We ran r2SCAN meta-GGA on Ca$_7$Pd$_8$GaTe$_8$O$_{48}$ (P1, no. 1) (remark: the magnetic order is undecided) and found that its maximum local moment m$_{max}$ is 0.53 μB, its magnetisation μ$_{0M}$ is 0.01 T and its energetic preference for ferromagnetism over the lowest-lying alternative ordering is 0.0 meV per magnetic atom.

We ran r2SCAN meta-GGA on NbPt$_2$ (Immm, no. 71) and found that its D$_{calc}$ is 16.90 g cm⁻³, its formation energy ΔE$_{cp}$ relative to the most competing phases is -47 meV per atom, its E$_{coh}$ per atom is 6.68 eV/atom and its density of states at the Fermi level is 0.54 per eV per atom.

When the (015) facet of Ta$_3$W (Immm, no. 71) is calculated with r2SCAN meta-GGA, the E$_{vac}$ − E$_F$ is 4.07 eV.

When SrLa$_{23}$Al$_{72}$ (P-6m2, no. 187) is calculated with r2SCAN meta-GGA, the formation energy per atom is -0.47 eV/atom.

When SbTeS2 (P1) is calculated with vdW-DF-cx, the net magnetic moment μ is 0.00 μB/atom.

We ran a Pourbaix diagram (r²SCAN, with tabulated energies of ions and oxides) on Fe$_5$Ga$_3$ (Cmmm, no. 65) (pH: 7) and found that its energy above the Pourbaix hull at pH = 7 and E = 1.23 V is 4.25 eV/atom, its dissolved plus gaseous atom fraction on an O- and H-free basis (pH = 7, E = 1.23 V) is 0.00 % and its volume of O-bearing solid corrosion products normalized to the volume of material consumed (pH 7, 1.23 V) is 2.0.

When Zr6N5 (C2/m) is calculated with r2SCAN meta-GGA, the γ (most stable face and termination, N-rich limit) is 1.56 J/m².

We ran r2SCAN meta-GGA on the (101) surface of YCuSb2 (P4/nmm) and found that its E$_{vac}$ − E$_F$ is 4.54 eV.